Computed values

MgZnGe2O6 (space group R3), on the lattice of MgZnSn2O6 by DFT (PBEsol) => B_0 26 GPa
orthorhombic HfO2 (space group Pca21) by DFT (PBEsol) => B_0 231 GPa; vs experimental value: HfO2 (PbCl2 type, Pnma): bulk modulus 340 GPa
monoclinic YScAlN3 (space group C2/m) by PET-OMAD-S (machine-learned potential) => B_0 173 GPa
zinc-blende SnC (space group F-43m) by WC => B_0 122 GPa
cubic In4SbP3 (space group P-43m), lattice fixed to that of In4SbAs3 by SevenNet-l3i5 (machine-learned potential) => B_0 33 GPa
ZrCuGa2 (space group P4/nmm) by PET-MAD-S 1.6 (machine-learned potential) => B_0 101 GPa
GaSb by DFT (PBE) => B_0 46 GPa; vs experimental value: bulk modulus 56.35 GPa (zincblende, single crystal, 300 K)
HfGeO4 (space group Cmmm) by DFT (PBE) => B_0 208 GPa; vs experimental value: HfGeO4 (I41/a): bulk modulus 242 GPa (high-pressure angle-dispersive powder X-ray diffraction)
tetragonal K2LiInCl6 (space group P4/mmm) by DFT (PBEsol) => B_0 23 GPa
tetragonal In4NPAs2 (space group I-4) by GFN1-xTB (tight binding) => B_0 60 GPa
tetragonal RuAl2 (space group I4/mmm) by r2SCAN+rVV10 => B_0 187 GPa
tetragonal NaCuSe (space group P4/nmm) by DFT (r2SCAN) => B_0 47 GPa